First-principles data

Task: estimate the r²SCAN result for LT-TiPtGe ((001) in-plane biaxial strain of +0.8%).
Answer: volume 17.7 Å³ per atom

Q: What does LDA give for In2AlGaSe4 [P1]?
A: The volume is 25.1 Å³ per atom.

Task: estimate the optPBE-vdW result for YSc2InN4 [Pmm2] (+1% biaxial strain in the (010) plane).
Answer: volume 13.0 Å³ per atom

Task: estimate the PBEsol result for Ca3SSe2 [P-3m1] (under 2 GPa).
Answer: volume 23.5 Å³ per atom

Q: What does r²SCAN give for KCdPO4 [I-4]?
A: The volume is 17.9 Å³ per atom.

Q: What does OFR2 give for Mo6PtGa [Pm-3]?
A: The volume is 15.1 Å³ per atom.

Q: What does r2SCAN+SOC give for Ti3TaIn2 [P4/mmm]?
A: The volume is 18.5 Å³ per atom.

Task: estimate the HSE06 result for Ag4Al3 [Immm] ((001) in-plane biaxial strain of -1%).
Answer: volume 16.4 Å³ per atom

Task: estimate the EAM (force field) result for MgPt6Ag [Fm-3m].
Answer: volume 15.3 Å³ per atom

Task: estimate the r2SCAN+SOC result for Pt5InAl4 [P4/mmm].
Answer: volume 15.1 Å³ per atom

Task: estimate the PET-OMat-S (machine-learned potential) result for GaGeSi6 [R3].
Answer: volume 19.1 Å³ per atom

Q: What does SCAN give for Ti4CuInC2 [P-6m2]?
A: The volume is 13.8 Å³ per atom.

When ZnAl2Se4 (I-4) is measured, the volume is 23.58 Å³/atom (diffraction).
Q: What does PBEsol give for ZnAl2Se4 [I-42m]?
A: The volume is 23.4 Å³ per atom.

Q: What does PBEsol give for Mg2SSe [R-3m]?
A: The volume is 18.7 Å³ per atom.

Task: estimate the LDA result for Cd3ZnSe4 [R3m].
Answer: volume 26.1 Å³ per atom

Task: estimate the r²SCAN result for Sc4Al3 [P6/mmm].
Answer: volume 20.3 Å³ per atom

Q: What does B1WC give for Hg2SnGeAs4 [I-4]?
A: The volume is 26.2 Å³ per atom.

Task: estimate the PET-OMat-S+D3(BJ) (machine-learned potential) result for Mo2WSe6 [Cm] (under 0.5 GPa).
Answer: volume 19.6 Å³ per atom

Task: estimate the rSCAN result for SrMgBiH [P4/nmm].
Answer: volume 24.2 Å³ per atom

Q: What does PBEsol give for NbHf3C4 [Pmmm]?
A: The volume is 11.9 Å³ per atom.

Q: What does WC give for HgZn3Te3S [Cm]?
A: The volume is 26.9 Å³ per atom.

Task: estimate the LDA result for BaNi3 [R-3m].
Answer: volume 18.0 Å³ per atom

Measurements on BaZrO3 (Pm-3m) find a volume of 14.73 Å³/atom (diffraction).
Q: What does PBEsol give for barium zirconate (BaZrO3) [I4/mcm]?
A: The volume is 14.6 Å³ per atom.

Q: What does PBEsol give for BaCu2Al [P6_3/mmc]?
A: The volume is 22.2 Å³ per atom.

Q: What does r²SCAN give for BiInF6 [R-3]?
A: The volume is 16.9 Å³ per atom.

Q: What does PET-MAD-S 1.6+D3(BJ) (machine-learned potential) give for Li2MgCdSb2 [P-4m2]?
A: The volume is 23.9 Å³ per atom.

Q: What does PBEsol give for RhPdZnGa [P4mm]?
A: The volume is 13.6 Å³ per atom.

Task: estimate the r²SCAN result for TiNbSi2 [Pmc2_1].
Answer: volume 15.0 Å³ per atom

Experiment gives unstrained CaS (Fm-3m) a volume of 23.03 Å³/atom (diffraction).
Q: What does BEEF-vdW give for calcium sulfide (CaS) [P6_3/mmc] (-1% uniaxial strain parallel to [11-20])?
A: The volume is 23.9 Å³ per atom.

Q: What does PBEsol give for ZrTiFe4 [F-43m] (remark: doubtful)?
A: The volume is 13.1 Å³ per atom.

Task: estimate the r²SCAN result for Y2SiSe [P4/mmm].
Answer: volume 24.5 Å³ per atom

Q: What does LDA give for InGaSb2 [P3m1]?
A: The volume is 30.5 Å³ per atom.